{"compound": "LaNiB2", "space_group": "Amm2", "method": "r2SCAN meta-GGA", "volume per atom [Å^3/atom]": 15.5}
{"compound": "open-framework Si (Si24)", "space_group": "Cmcm, no. 63", "method": "HSE06 hybrid DFT", "volume per atom [Å^3/atom]": 21.6, "observed": "Si (Fd-3m): volume 20.02 Å³/atom (300 K, diffraction)"}